DFT results

HSEsol run on zinc metatitanate [No. 33], (001)-plane biaxial strain: -1.5% finished: calculated Eg (direct) = 4.460 eV; vs lab value: unstrained ZnTiO3 (R-3): band gap 3.06 eV
r2SCAN run on alpha-lithium nitride, (0001)-plane biaxial strain: -1% finished: calculated Eg (direct) = 1.707 eV
PBE0@PBE run on PbZnSSe [No. 156], +1.5% [1-100] uniaxial strain, lateral dimensions fixed (remark: doubtful: the step to a band edge, which was taken from another method's bands, may not hold here) finished: calculated Eg (direct) = 0.921 eV
PBEsol run on willemite-II silicon nitride, (111)-plane biaxial strain: -1.5% finished: calculated Eg (direct) = 4.065 eV; vs lab value: unstrained Si3N4 (cubic spinel, Fd-3m): band gap 4.8 eV (powder, soft X-ray absorption and emission spectroscopy)
HSE06 run on HfSiC2 [No. 156] finished: calculated Eg (direct) = 1.417 eV
HSE06@PBE run on CdHgS2 [No. 8], +1% [100] uniaxial strain, lateral dimensions fixed finished: calculated Eg (direct) = 1.140 eV
HSE06@PBE run on Ge3Si3N8 [R3] finished: calculated Eg (direct) = 4.914 eV
AM05 run on HZO [No. 115] finished: calculated Eg (direct) = 4.251 eV